DFT results

PdO (F-43m) by hybrid DFT (HSE06) => calculated bandgap energy 0.00 eV [observed: PdO (phase not stated): band gap 0.8 eV (approximate, p-type)]
ZnSn2S2Se (P3m1, No. 156) by GW (G0W0 from PBE) => calculated bandgap energy 2.17 eV
ordered In0.5Ga0.5S, 2D form, using the InGaSe2 cell parameters by PBEsol+D3(BJ) (remark: doubtful) => electron affinity (EA) 4.59 eV
ordered Ga0.8In0.2N (R-3m, No. 166), +1% (0001) biaxial strain, out-of-plane dimension fixed by HSEsol => calculated Eg (direct) 1.996 eV [observed: Ga0.8In0.2N (alloy, P63mc): band gap 2.4 eV (film, 298 K, n-type, corrected for Fermi energy using interpolated electron mass, resonant Raman scattering)]
NbHfCaSrO6 (F-43m, No. 216) by DFT-PBEsol => formation energy -3.14 eV per atom
Hg2Sr2CTe (P-6, No. 174), pressure: 1.5 GPa by DFT-PBE => density of states within about 0.4 eV of the Fermi energy 0.292 states/eV per atom
SnSi5C3Ge3 (Pm, No. 6) by DFT-PBEsol => density of states within about 0.4 eV of the Fermi energy 0.229 states/eV per atom
ScYB2S6 (R-3, No. 148) by DFT-PBEsol => average volume per atom 20.1 A^3/atom
IGZO (R3m, No. 160) by DFT-PBE => electron effective mass 0.20 m_0 [observed: InGaZnO4 (amorphous): electron mass 0.34 m_e]
Sn3GeSi2N8 (C2, No. 5) by DFT-PBE (remark: doubtful) => formation energy -0.13 eV per atom
BiSb3Pb4O14 (R-3m, No. 166) by MACE-MPA-0+D3(BJ) (machine-learned potential) => elastic modulus C44 61.91 GPa, Poisson's ratio from the Hill-averaged bulk and shear moduli 0.309, longitudinal wave velocity of the polycrystalline aggregate 4.943 km s⁻¹, isotropic aggregate VS 2.600 km s⁻¹, elastic Debye temperature θD 354.9 K
AlGa2As2Sb (I-4m2, No. 119), +1% (001) biaxial strain, out-of-plane dimension fixed by DFT-PBE => lowest optical phonon frequency at Γ (imaginary shown as negative) 58.77 cm⁻¹
Ga4In2Sb3As3 (P3m1, No. 156) by PET-OMat-S (machine-learned potential) => B0 47 GPa
rock salt lithium chloride (Fm-3m, No. 225), -2% uniaxial deformation along [111] by DFT (r2SCAN) (remark: doubtful; without LO-TO splitting) => highest-frequency Γ mode without LO–TO splitting 218 cm⁻¹ [observed: LiCl (Fm-3m): highest zone-centre phonon 201 cm⁻¹ (film, far-infrared transmission)]
Pb2ZrTiO6 (I4mm), -0.75% biaxial strain in the (001) plane by DFT-PBEsol => ΔE vs. the undeformed cell 1.101 meV per atom, average of the two in-plane principal stresses (tension taken as positive) -1.637 GPa
SnZrSr2O6 (Amm2, No. 38), pressure: 2 GPa by DFT-PBEsol => unit cell dimension a 8.122 Å, cell length b 5.790 Å, c-axis lattice parameter 5.790 Å, density 5.869 g/cm^3, mean nearest-neighbour (NN) spacing 2.195 Å, avg. NN distance at the Sn site (6 neighbors) 2.034 Å
InAuSe2 (I4/mcm, No. 140) by PET-OMAD-S (machine-learned potential) => lowest optical phonon frequency at Γ (imaginary shown as negative) -94.80 cm⁻¹
TiSnS2Se2, sheet, +3% biaxial strain in its plane by DFT-PBE => DOS(EF) 0.212 states/eV per atom, ΔE vs. the undeformed cell 13.57 meV per atom, average in-plane stress (tensile positive) 1.784 N/m
CoCu (P63/mmc), +1.6% uniaxial strain along [1-100] by MACE-MPA-0 (machine-learned potential) => average volume per atom 11.5 A^3/atom
Al4PtCoRh2 (P4/mmm, No. 123) by MACE-MPA-0 (machine-learned potential) => elastic modulus C44 96.69 GPa, Poisson's ratio from the Hill-averaged bulk and shear moduli 0.336, longitudinal wave velocity of the polycrystalline aggregate 5.794 km s⁻¹, isotropic aggregate VS 2.878 km s⁻¹, elastic Debye temperature θD 405.4 K
B2 rhodium aluminide by r2SCAN+rVV10 => B0 219 GPa
NiFeTe2 (P-3m1, No. 164), (11-20) biaxial strain, ε = -2.4% by SevenNet-0 (machine-learned potential) => ΔE vs. the undeformed cell 7.977 meV per atom, average of the two in-plane principal stresses (tension taken as positive) -2.934 GPa
CdI2-type hafnium diselenide, (0001) biaxial strain, ε = -1% by PET-MAD-S 1.6+D3(BJ) (machine-learned potential) (remark: without LO-TO splitting) => highest-frequency Γ mode without LO–TO splitting 237 cm⁻¹
AlBN2 (P-4m2), +2% biaxial strain in the (100) plane by PBEsol+D3 => average volume per atom 8.3 A^3/atom